{"compound": "Hf2CN", "space_group": "R-3m", "method": "DFT (PBE)", "average volume per atom [Å³/atom]": 12.1}
{"compound": "Cs2PbGeCl6", "space_group": "Fm-3m", "method": "DFT (PBEsol)", "average volume per atom [Å³/atom]": 31.7}
{"compound": "InP3O9", "space_group": "Cc", "system": "-1.5% biaxial strain in the (001) plane", "method": "DFT (PBE)", "average volume per atom [Å³/atom]": 13.6, "experiment": "unstrained InP3O9 (Cc): volume 13.12 Å³/atom (diffraction)"}
{"compound": "TaNbC2", "space_group": "R-3m", "method": "DFT (PBEsol)", "average volume per atom [Å³/atom]": 11.0}
{"compound": "GeBi4Te7", "space_group": "P-3m1", "method": "rev-vdW-DF2", "average volume per atom [Å³/atom]": 33.3}
{"compound": "HCoSe2", "space_group": "Cmcm", "method": "PET-OMat-S (machine-learned potential)", "average volume per atom [Å³/atom]": 16.8}
{"compound": "Pb2ZrNbO6", "space_group": "P4/mmm", "system": "biaxial ε_∥ = +1%, (001) plane", "method": "r2SCAN meta-GGA", "average volume per atom [Å³/atom]": 14.1}
{"compound": "2H-LiNbS2", "system": "[11-20] axis strained uniaxially by -1.2%", "method": "DFT (PBEsol)", "average volume per atom [Å³/atom]": 15.3, "experiment": "unstrained LiNbS2 (P63/mmc): volume 15.49 Å³/atom (diffraction)"}
{"compound": "FePt3Ni2", "space_group": "P2/m", "system": "biaxial ε_∥ = -1.6%, (001) plane", "method": "EAM (force field)", "average volume per atom [Å³/atom]": 12.5}
{"compound": "Cu6FeGeS8", "space_group": "F-43m", "method": "PET-OMat-S (machine-learned potential)", "average volume per atom [Å³/atom]": 18.0}
{"compound": "ditantalum pentoxide (Ta2O5)", "space_group": "Cmmm", "method": "WC", "average volume per atom [Å³/atom]": 13.8, "experiment": "Ta2O5 (Pmmm): volume 12.73 Å³/atom (diffraction)"}
{"compound": "orthorhombic CsPbBr3", "space_group": "Pnma", "system": "+1% uniaxial strain along [100]", "method": "MACE-MPA-0+D3(BJ) (machine-learned potential)", "average volume per atom [Å³/atom]": 38.0, "experiment": "unstrained CsPbBr3 (Pnma): volume 39.83 Å³/atom (diffraction)"}
{"compound": "Ba3SiSe", "space_group": "Pm-3m", "method": "DFT (PBEsol)", "average volume per atom [Å³/atom]": 43.9}
{"compound": "CrNiPt2Cd2", "space_group": "R3m", "method": "PET-OMat-S (machine-learned potential)", "remark": "not the ground state", "average volume per atom [Å³/atom]": 19.9}
{"compound": "aluminium nitride (AlN)", "system": "[0001] axis strained uniaxially by -0.8%", "method": "DFT (PBE)", "average volume per atom [Å³/atom]": 10.7, "experiment": "unstrained AlN (P63mc): volume 10.43 Å³/atom (diffraction)"}
{"compound": "GeSi3", "space_group": "Cm", "system": "[100] axis strained uniaxially by +0.5%", "method": "DFT (PBEsol)", "average volume per atom [Å³/atom]": 20.8}
{"compound": "HfZr2CN2", "space_group": "P3m1", "method": "DFT (PBEsol)", "average volume per atom [Å³/atom]": 12.0}
{"compound": "GaScN2", "space_group": "C2/m", "method": "PET-MAD-S 1.6+D3(BJ) (machine-learned potential)", "average volume per atom [Å³/atom]": 10.3}
{"compound": "CdSnS2", "space_group": "R3m", "method": "PBE+D3(BJ)", "average volume per atom [Å³/atom]": 26.9}
{"compound": "Ti4NbN5", "space_group": "R-3m", "system": "[0001] axis strained uniaxially by +0.8%", "method": "r2SCAN meta-GGA", "average volume per atom [Å³/atom]": 9.8}
{"compound": "PbPdS2", "space_group": "Imma", "method": "PET-MAD-S 1.6 (machine-learned potential)", "average volume per atom [Å³/atom]": 22.5}
{"compound": "K2Ag2GeSe4", "space_group": "Fddd", "method": "SevenNet-l3i5+D3(BJ) (machine-learned potential)", "average volume per atom [Å³/atom]": 27.2}
{"compound": "Bi2Sr2MgCu2O8", "space_group": "I4/mmm", "system": "P = 1.5 GPa", "method": "PBE+D3(BJ)", "average volume per atom [Å³/atom]": 13.6}
{"compound": "InGaNSb", "space_group": "Pmm2", "method": "SevenNet-0 (machine-learned potential)", "remark": "doubtful: it relaxed to a cell whose proportions differ from the given one's by over 8%", "average volume per atom [Å³/atom]": 22.6}